DFT results

With MACE-MPA-0 (machine-learned potential), we obtain for ZnCu2V (space group P4/mmm, tetragonal) a Voigt–Reuss–Hill shear modulus of 36.93 GPa, a Young's modulus E in the Hill approximation of 101.3 GPa, a C11 of 221.8 GPa, a C12 of 51.22 GPa, a C13 of 115.1 GPa and a C33 of 182.3 GPa.
Calculations on ScTi5 (space group P-62m) with vdW-DF-cx (remark: doubtful: it includes the strain energy of another functional's geometry) yield an E_f of 0.03 eV/atom.
As measured, unstrained CuAlSe2 (chalcopyrite, I-42d) has a band gap of 2.67 eV. Calculations on chalcopyrite CuAlSe2 (space group I-42d) (+2% biaxial strain in the (100) plane) with ωB97X yield a calculated band gap of 6.70 eV.
Calculations on MoSi2-type PdZr2 with DFT-LDA yield a density of states N(E) averaged over approximately EF ± 0.2 eV of 0.659 states/eV per atom and a mean carrier speed at the Fermi energy of 4.334 10⁵ m/s.
Measurements on ZnS (P63mc) find a volume of 19.81 Å³/atom (diffraction). Calculations on wurtzite ZnS (space group P63mc, hexagonal) with GGA-PBEsol yield a V/N of 19.2 Å³ per atom.
Calculations on Ca3As2 (space group P-3m1, trigonal) with HSE yield a calculated band gap of 1.43 eV.
With r2SCAN+SOC, we obtain for HfCrAs2 (space group P-3m1, trigonal) (+1% biaxial strain in the (0001) plane) a density of states N(E) averaged over approximately EF ± 0.4 eV of 0.437 states/eV per atom, a largest atomic spin magnetic moment of 3.268 μ_B and a maximum absolute site-resolved orbital moment m_orb of 0.017 μ_B.
Calculations on PtAu (space group Pmmn, orthorhombic) with GGA-PBEsol yield a density of states N(E) averaged over approximately EF ± 0.2 eV of 0.962 states/eV per atom, a mean carrier speed at the Fermi energy of 3.646 10⁵ m/s, an isotropically averaged Drude plasma energy of 6.060 eV and a ρ × λ (directional average) of 7.501 10⁻¹⁶ Ω m².
With GGA-PBEsol, we obtain for Sr3BaCl4Br4 (space group I4mm, tetragonal) an E_f of -2.45 eV/atom.
With HSE, we obtain for CsHO (space group Cmc21) (+3% biaxial strain in the (001) plane, other dimensions held) (remark: doubtful: the cell isn't fully relaxed) a calculated smallest direct gap of 5.028 eV, a strain energy per atom of 2.472 meV per atom and a ⟨σ∥⟩ (tension positive) of 0.649 GPa.
Calculations on Ag2SbTe (space group P-6m2, hexagonal) with MACE-MPA-0 (machine-learned potential) (remark: without LO-TO splitting) yield a top zone-centre optical mode of 131 1/cm.
Calculations on NiAs-type BiPt with PET-OMat-S (machine-learned potential) yield a highest phonon frequency at q = 0 for the cell used in the calculation of 123.0 1/cm.